Calculated properties

1. Ag2MgSiS4 (Pmn21): HSE06 theoretical E_gap 2.84 eV
2. Pt-Ni-Al compound Pt2NiAl3 (P-4m2, No. 115), P = 8 GPa: WC theoretical E_gap 0.00 eV
3. ordered Sn3Al0.5Ga0.5N (Amm2, No. 38): MS1 theoretical E_gap 0.00 eV
4. α-MoB2 (P6/mmm), -1.5% biaxial strain in the (11-20) plane: WC theoretical E_gap 0.00 eV [experiment: unstrained MoB2 (hexagonal, P6/mmm): band gap 0 eV (metallic, no gap)]
5. C16H4I4N4 (P-1, No. 2): CAM-B3LYP+SOC theoretical E_gap 4.47 eV
6. C10HgMn2O10 (P-1, No. 2), P = 4.5 GPa: optPBE-vdW theoretical E_gap 2.77 eV
7. Hg-Sn-Bi compound Hg2SnBi5 (Cm, No. 8): BEEF-vdW theoretical E_gap 0.00 eV
8. Tl2CuAuI6 (thallium copper gold iodide) (I4/mmm, No. 139): MS2 theoretical E_gap 0.69 eV
9. BiKSTe (P2_1/m, No. 11): DD-r2SCANH (remark: doubtful: a label or description may not fit the structure that was computed) theoretical E_gap 1.87 eV
10. Mg-Pt-Ga compound MgPtGa (I4mm, No. 107): HSEsol theoretical E_gap 0.00 eV
11. ordered SnSi2.5Ge1.5C2 (R3m, No. 160): r2SCAN+rVV10 theoretical E_gap 0.00 eV
12. C12H8AgN5O3 (C2, No. 5): HSE06+D3(BJ) theoretical E_gap 3.16 eV
13. Co3N2 (cobalt nitride) (I4/mmm, No. 139): GGA-PBEsol theoretical E_gap 0.00 eV
14. ordered CsMgZn3As1.5P1.5 (C2, No. 5), C2 ordering, 67% unlike pairs: HSE06 theoretical E_gap 1.17 eV
15. Ta2Zr4SiC4 (C2/m, No. 12), P = 8 GPa: HSE03+SOC theoretical E_gap 0.00 eV
16. SnHgAu2S2Te2 (Fmm2, No. 42): optB88-vdW theoretical E_gap 0.00 eV
17. Ca4H6BrCl (C2/m, No. 12), +1.5% uniaxial strain parallel to [010]: B3PW91 theoretical E_gap 3.04 eV
18. Pd-Co-Pt-Sn compound PdCo2PtSn2 (P3m1, No. 156), lattice parameters set to PdCo2PtGe2 values: r²SCAN theoretical E_gap 0.00 eV
19. Zr-Cr compound Zr5Cr (Cmmm, No. 65): r²SCAN theoretical E_gap 0.00 eV
20. MgAg2SiTe4 (I-42m), -0.5% uniaxial strain along [110]: M08-SO theoretical E_gap 3.00 eV
21. Ru-Fe-Co-Ga compound RuFeCoGa (P-42m, No. 111): GGA-PBEsol theoretical E_gap 0.00 eV
22. Mo2Cr3C2 (molybdenum chromium carbide) (C2/m, No. 12), -1.2% uniaxial strain parallel to [100]: HSE06 theoretical E_gap 0.00 eV
23. AgCd2AlSe4 (silver cadmium aluminum selenide) (Cm, No. 8): AM05 theoretical E_gap 0.33 eV
24. ordered GaP0.6As0.4 (C2, No. 5), -2% isotropic strain within the (010) plane: rSCAN theoretical E_gap 1.56 eV [experiment: unstrained GaP0.6As0.4 (alloy, F-43m): band gap 2.1 eV (300 K)]
25. Pb3C (Cmme): r2SCAN+SOC theoretical E_gap 0.00 eV
26. Ti2PtS6 (titanium platinum sulfide) (C2/m, No. 12), P = 6 GPa: rVV10 theoretical E_gap 0.00 eV
27. C10H14O4Pt (P-1): DD-RSH-CAM theoretical E_gap 5.58 eV
28. CsZnP (cesium zinc phosphide) (P-6m2, No. 187), -2.4% uniaxial strain parallel to [1-100]: vdW-DF2 theoretical E_gap 0.43 eV
29. WNb2Si3C6 (P3m1, No. 156): optB86b-vdW theoretical E_gap 0.00 eV
30. Ca2CoNi3P4 (P-4m2): PBEsol+DMFT theoretical E_gap 0.00 eV
31. SrAuAs (strontium gold arsenide) (P-6m2, No. 187), P = 0.5 GPa: r2SCAN+D4 theoretical E_gap 0.00 eV
32. V-Ag compound V3Ag (Pm-3m, No. 221), P = 7.5 GPa: GGA-PBEsol theoretical E_gap 0.00 eV